{"formula": "rhombohedral SnGe₂C", "sg": "#160", "xc": "MACE-MPA-0 (machine-learned potential)", "formation energy [eV/atom]": 0.43}
{"formula": "fcc palladium", "experiment": "shear modulus = 44 GPa (fcc), Young's modulus = 112 GPa (fcc, 298 K), C11 = 222.13 GPa (single crystal, 293 K, ultrasonic), C12 = 176.1 GPa (0 K, low-temperature limit), C44 = 71.73 GPa (single crystal, 300 K)", "xc": "SevenNet-0 (machine-learned potential)", "Hill shear modulus [GPa]": 44.52, "Young's modulus (Voigt–Reuss–Hill average) [GPa]": 122.5, "C11 [GPa]": 192.3, "C12 [GPa]": 150.1, "C44 [GPa]": 72.93}